Calculated properties

Task: estimate the SCAN result for the ordered HgSe<sub>0.5</sub>Te<sub>0.5</sub>(11-20) surface [P3m1] (4.6 Å film).
Answer: theoretical smallest direct gap 1.594 eV

Task: estimate the DFT-r2SCAN result for a neutral O vacancy (3-fold site) in As<sub>2</sub>O<sub>8</sub>Sr<sub>3</sub> [R-3m] (52-atom cell, from the pure elements).
Answer: formation energy 3.1 eV

Q: What does MS2 give for the cubic GaP(110) surface (15.4 Å film)?
A: The ionization energy is 5.6 eV.
When it is measured, the ionisation energy is 5.98 eV (single crystal, (110) face, 1x1 surface).

Task: estimate the DFT-PBE result for ScGaIn2O6 [R3].
Answer: mean electron effective mass 0.28 m_e

Task: estimate the SevenNet-l3i5+D3(BJ) (machine-learned potential) result for ordered In<sub>0.5</sub>Ga<sub>0.5</sub>N [P-4m2].
Answer: elastic Debye temperature 443.1 K

Q: What does DFT-PBEsol give for Mg<sub>2</sub>O<sub>3</sub>Zn [C2/m]?
A: The theoretical band gap is 2.7 eV.

Q: What does DFT-PBE give for the BCV<sub>2</sub>(110) surface [P4/mmm] (8.4 Å film)?
A: The surface energy is 1.4 J/m2.

Task: estimate the DFT-PBE result for C40 Si<sub>2</sub>Ta.
Answer: volume 15 Å³/atom
As measured, it has a volume of 14.47 Å³/atom (diffraction).

Q: What does DFT (LDA) give for a neutral Si vacancy in quartz (O<sub>2</sub>Si) [P3<sub>2</sub>21] (27-atom cell, O-rich)?
A: The formation energy is 7.8 eV.

Task: estimate the r2SCAN+rVV10 result for Cu-site Cr in CdCuF<sub>4</sub> [I4/mcm] (1 in 4) (remark: doubtful: it includes the strain energy of another functional's geometry).
Answer: substitution energy -2.6 eV

Task: estimate the PET-MAD-S 1.6 (machine-learned potential) result for the NaCl-type ITl(110) surface (12.6 Å film).
Answer: surface energy 0.2 J/m2

Q: What does DFT-r2SCAN give for C49 Si<sub>2</sub>Ti [Cmcm]?
A: The lattice constant a is 3.529 Å, the lattice constant b is 13.53 Å, the lattice constant c is 3.565 Å, the density is 4.059 g/cm³, the mean distance to the nearest neighbour is 2.489 Å and the shortest distance between two atoms is 2.378 Å.
Experimentally, Si2Ti (Cmcm) has a density of 3.9 g/cm³ (C49). Experimentally, Si2Ti (Cmcm) has a = 3.55, b = 13.49, c = 3.55 Å (film, X-ray diffraction, on the paper's own axes).

Task: estimate the AM05 result for TaMo4 [I4/m].
Answer: theoretical band gap 0.0 eV

Q: What does DFT (LDA) give for In<sub>4</sub>S<sub>3</sub> [Pnnm]?
A: The volume is 24 Å³/atom.

Task: estimate the PET-OMat-S (machine-learned potential) result for ordered InP<sub>0.6</sub>As<sub>0.4</sub> [R3m].
Answer: formation energy -0.2 eV/atom

Q: What does DFT (LDA) give for C<sub>3</sub>InNb<sub>4</sub> [P6<sub>3</sub>/mmc]?
A: The density of states within about 0.4 eV of the Fermi level is 0.272 states/eV per atom.

Task: estimate the DFT-PBE result for the BiClSe(001) surface [Pnma] (11.7 Å film).
Answer: surface energy 0.1 J/m2

Task: estimate the SCAN result for MnP-type PtGe [Pnma] (remark: doubtful: it includes the strain energy of another functional's geometry).
Answer: formation energy -0.6 eV/atom
Experiment gives it a formation enthalpy of -91 kJ/mol (by direct synthesis calorimetry).

Task: estimate the DFT (LDA) result for LiSbZn [Cmc2<sub>1</sub>].
Answer: lattice constant a 4.344 Å, lattice constant b 7.524 Å and lattice constant c 7.033 Å

Q: What does DFT (LDA) give for a neutral In vacancy (site 5 of 6) in ordered InAs<sub>0.75</sub>Sb<sub>0.25</sub> [Cm] (32-atom cell, from the pure elements) (remark: doubtful: it includes the strain energy of another functional's geometry)?
A: The formation energy is 2.9 eV.

Q: What does revPBE give for a (001) slab of CTa (about 11 Å thick)?
A: The density of states within about 0.2 eV of the Fermi level is 0.344 states/eV per atom.

Q: What does MACE-MPA-0 (machine-learned potential) give for the (10-10) surface of RuIr [P-3m1] (7.0 Å film)?
A: The surface energy is 2.8 J/m2.

Q: What does EAM (force field) give for the CoTa<sub>2</sub>(101) surface [I4/mcm] (7.7 Å film)?
A: The surface energy is 2.3 J/m2.

Task: estimate the HSE06@PBE result for the zincblende BP(110) surface [F-43m] (16.1 Å film).
Answer: theoretical smallest direct gap 2.361 eV
As measured, BP (F-43m) has a smallest direct gap of 4.25 eV (film, photo- and electroreflectance).